Simulation summary

Zn4S3Se (space group P3m1) was studied in DFT-r2SCAN, where its unit-cell parameter a equals 3.857 Å, its unit cell dimension c equals 12.63 Å, its density ρ equals 4.455 g/cm^3 and its mean distance to the closest neighbouring atom equals 2.347 Å.
Within r2SCAN+D3(BJ), LiTaIrAl (space group No. 216) (remark: without LO-TO splitting) is found to have a maximum zone-center phonon frequency (no LO-TO splitting) of 465 cm⁻¹.
CuNi2InSb (space group No. 156) was studied in PET-OMat-S (machine-learned potential) (remark: without LO-TO splitting), where its maximum zone-center phonon frequency (no LO-TO splitting) equals 249 cm⁻¹.
Within DFT-r2SCAN, PbHgSeTe (space group No. 187) (remark: doubtful: it includes the strain energy of another functional's geometry) is found to have a ΔHf of -0.23 eV atom⁻¹.
Within DFT (LDA), Ti3Ge5As (space group No. 5) is found to have a ΔHf of -0.56 eV atom⁻¹.
Within DFT-PBEsol, Ti4S3O3 (space group No. 5) (remark: without LO-TO splitting) is found to have a maximum zone-center phonon frequency (no LO-TO splitting) of 534 cm⁻¹.
Ti3AlCN MAX phase (space group No. 164) was studied in DFT-r2SCAN, where its intrinsic resistivity at 300 K equals 49.3 micro-ohm cm. As measured, Ti3AlCN (312 MAX phase, P63/mmc) has a resistivity of 40 μΩ cm (300 K).
Within DFT-PBEsol, pyrite-type PbO2 (space group No. 205) (remark: without LO-TO splitting) is found to have a maximum zone-center phonon frequency (no LO-TO splitting) of 535 cm⁻¹. Experiment gives PbO2 (P42/mnm) a highest zone-centre phonon of 653 cm⁻¹ (Raman).
LaAgInGa2 (space group No. 5) was studied in DFT-HSE06, where its calculated bandgap energy equals 0.00 eV.
Within MACE-MPA-0 (machine-learned potential), Co3Zn (space group No. 187) is found to have a stiffness matrix element C44 of 65.56 GPa, a polycrystalline Poisson's ratio ν (Hill average) of 0.307, a polycrystalline longitudinal elastic wave velocity vl of 5.524 km s⁻¹, a polycrystalline shear wave velocity of 2.916 km s⁻¹ and a Debye temperature derived from elastic moduli of 428.1 K.
Within WC, Hf2Ta3N4 (space group P-3m1) (remark: doubtful: it includes the strain energy of another functional's geometry) is found to have a ΔHf of -1.41 eV atom⁻¹.
Within DFT-HSE06, Bi2ZrO5 (space group No. 36) is found to have a volume per atom of 17.3 Å³/atom.